DFT results

r²SCAN predicts that the point defect Mo(Sb) in tetragonal BSbO₄ (I4₁/amd) (12.5% Mo) has a M_tot per cell of 1 μ_B. revPBE predicts that a neutral N vacancy (site 1 of 2) in AuAlC2N4 (C2/m) (24-atom cell) (remark: doubtful) has a M_tot per cell of 0.118 μ_B and a largest local magnetic moment (spin contribution) of 0.007 μ_B. PBE gives a neutral Al-on-Ru antisite in RuCu2Al6 (P-3m1) (36-atom cell, from the pure elements) (remark: doubtful: it includes the strain energy of another functional's geometry) an E_f of 1.27 eV. PBEsol gives a (110) slab of orthorhombic Ta₂O₅ (tantalum pentoxide) (Cmmm) (3.7 Å film) a specific surface energy of 0.64 J/m^2. WC predicts that cubic TaNb₃ (110) (Fm3̄m) (11.7 Å film) has a DOS near E_F (about ±0.2 eV) of 1.438 states/eV per atom. PBEsol gives the point defect P(S) in cooperite (platinum(II) sulfide) (under -1% of biaxial strain in the (001) plane, 1 in 16) a cell length a of 3.439 Å, a lattice parameter c of 6.147 Å, a ⟨d_NN⟩ (dopant site, 4-fold coordination) of 2.288 Å and a per-atom volume change ΔV/V_0 of 0.443 %. r²SCAN0 gives B substituting for Si (next to 1 C) in SnSi2CGe2 (P3m1) (under -2% of biaxial strain in the (0001) plane (on the ordered crystal's own axes), 25% B) a computed highest occupied to lowest unoccupied eigenvalue gap of 0.000 eV. PBEsol predicts that the point defect Al(Si) in orthorhombic GeSiO₄ (Cmmm) (under +1% of biaxial strain in the (001) plane ({001} on the underlying tetragonal axes), 1 in 4) has a computed widest gap in the density of states around E_F of 2.980 eV and a computed highest occupied to lowest unoccupied eigenvalue gap of 0.000 eV. PBE gives the (001) surface of rock-salt YAs (Fm-3m) (17.5 Å film) a DOS near E_F (about ±0.2 eV) of 0.095 states/eV per atom. RPBE predicts that the (11-20) surface of wurtzite BP (P63mc) (4.7 Å film) has an E_vac − E_VBM of 5.70 eV. Experiment gives GaS (P63/mmc) an ionisation energy of 6.5 eV (ultraviolet photoemission in ultrahigh vacuum). r²SCAN+rVV10 gives a nanosheet of hexagonal GaS (gallium(II) sulfide) (P6₃mc) (3 layers) an E_vac − E_VBM of 6.03 eV. PBE+D3 predicts that orthorhombic Ge₃Si₂C (Imm2) has a computed band-gap energy of 0.00 eV. LDA gives monoclinic Ni₃Zn₂Sn₂ (001) (C2/m) (4.7 Å film) a specific surface energy of 1.61 J/m^2. PET-OMat-S (machine-learned potential) predicts that cubic IrSi₂ (Fm3̄m) has a mean atomic volume of 15.6 Å³/atom. PBE gives the neutral point defect V(Zn) in rhombohedral ZnGeN₂ (zinc germanium nitride) (R3m) (28-atom cell) an average outward breathing displacement of the defect's nearest neighbours of 0.032 Å and a maximum atomic displacement in the host lattice of 0.090 Å. RPBE predicts that the point defect N(C) (next to 1 Nb and 3 Si) in trigonal NbSi₂C₃ (P3m1) (1 in 12) (remark: doubtful: it includes the strain energy of another functional's geometry) has a substitutional energy of -1.40 eV.